Experimentally, Fe3O4 (Fd-3m) has a volume of 10.56 Å³/atom (diffraction). We ran GGA-PBEsol on inverse spinel ferroferric oxide and found that its volume per atom is 10.1 Å³ per atom. When Sc2Ag in I4/mmm is calculated with GGA-PBEsol, the volume per atom is 21.0 Å³ per atom. When Ta4Mo3 in I4/mmm, no. 139 (+2% uniaxial strain along [100]) is calculated with PET-MAD-S 1.6 (machine-learned potential), the volume per atom is 17.2 Å³ per atom. When RuCo2Ni2Si10 in R3m, no. 160 (-1.2% uniaxial strain along [0001]) is calculated with SevenNet-l3i5 (machine-learned potential), the volume per atom is 13.4 Å³ per atom. When W2SnS6 in P3m1, no. 156 is calculated with rev-vdW-DF2, the volume per atom is 19.3 Å³ per atom. We ran HSE06+D3 on CH3Cl in Cmc2_1, no. 36 and found that its volume per atom is 12.3 Å³ per atom. We ran GGA-PBEsol on Ni5B2 in Cmmm and found that its volume per atom is 9.0 Å³ per atom. We ran GGA-PBEsol on Hf3Sn in P6_3/mmc, no. 194 and found that its volume per atom is 20.9 Å³ per atom.